Calculated properties

| crystal | space group | system | theory | remark | result | experimental value |
|---|---|---|---|---|---|---|
| Ag2MnGeS4 | I-4 | Cu_i^{×}, 32-atom supercell | HSE06 hybrid DFT | - | computed largest energy gap near the Fermi level 1.424 eV; computed electronic gap between occupied and empty levels 0.000 eV | - |
| beta-InSe | - | Sr_In, 1 of 16 replaced | CAM-B3LYP | doubtful | computed largest energy gap near the Fermi level 2.483 eV; computed electronic gap between occupied and empty levels 2.483 eV | InSe (P63/mmc): band gap = 1.34 eV (as the energy of the lowest free exciton, at 17 K, by optical absorption, on a single crystal) |
| AgBC4N4 | P-43m | Ga substituting for B, 1 in 4 | r2SCAN meta-GGA | - | computed largest energy gap near the Fermi level 4.473 eV; computed electronic gap between occupied and empty levels 4.473 eV | - |
| cubic NaO3Cl | - | Mg_Na, 1 of 8 replaced | HISS | - | computed largest energy gap near the Fermi level 6.078 eV; computed electronic gap between occupied and empty levels 0.401 eV; cell spin magnetic moment 1 μB; maximum atom-resolved spin moment 0.083 μB | - |